Computed values

When monoclinic HfO2 (P21/c) (-1.2% biaxial strain in the (001) plane) is calculated with r2SCAN, the calculated minimum direct band gap is 4.717 eV. Experimentally, unstrained HfO2 (monoclinic, P21/c) has a smallest direct gap of 5.61 eV (powder, 300 K, diffuse reflectance). We ran LDA on MgGeN2 (P3m1) (-0.75% biaxial strain in the (0001) plane) and found that its calculated minimum direct band gap is 0.444 eV. In the lab, MgGeN2 (Pna21) shows a band gap of 4.28 eV (film, optical transmittance). When Al₂GaN₃ (No. 156) is calculated with HSE06@PBE, the calculated minimum direct band gap is 4.343 eV. Experiment gives Al2GaN3 (alloy, P63mc) a band gap of 4.87 eV (film, optical transmittance and reflectance). When Li2O (Fm-3m) is calculated with GW (G0W0@PBE), the calculated minimum direct band gap is 7.873 eV. When a sheet of In4Se3S is calculated with HSE06@PBE, the calculated minimum direct band gap is 2.353 eV. We ran GW (G0W0@PBE) on HfTiSi2C4 (P3m1) (-3% biaxial strain in the (0001) plane) and found that its calculated minimum direct band gap is 1.454 eV. When BaPbTi2O6 (Pmm2) (-3% biaxial strain in the (100) plane) is calculated with HSE06, the calculated minimum direct band gap is 3.946 eV. We ran HSE06@PBE on wurtzite AlN (No. 186) (-1.5% uniaxial strain parallel to [11-20]) and found that its calculated minimum direct band gap is 5.504 eV. Experimentally, unstrained AlN (2H, P63mc) has a band gap of 6.2 eV (direct). When ScLiS₂ (No. 156) (+1% (0001) biaxial strain) is calculated with PBE+D3(BJ), the calculated minimum direct band gap is 1.612 eV. When a nanosheet of BiSbTe₃ (+3.2% equibiaxial in-plane strain) is calculated with LDA, the calculated minimum direct band gap is 0.944 eV. When CdTeMoO₆ (No. 113) (+1.2% (001) biaxial strain) is calculated with HSE06@PBE, the calculated minimum direct band gap is 4.671 eV. When unstrained CdTeMoO6 (tetragonal, P-421m) is measured, the band gap is 3.59 eV. When CaCO₃ (No. 62) (+1% uniaxial strain parallel to [001]) is calculated with PBE, the calculated minimum direct band gap is 4.691 eV.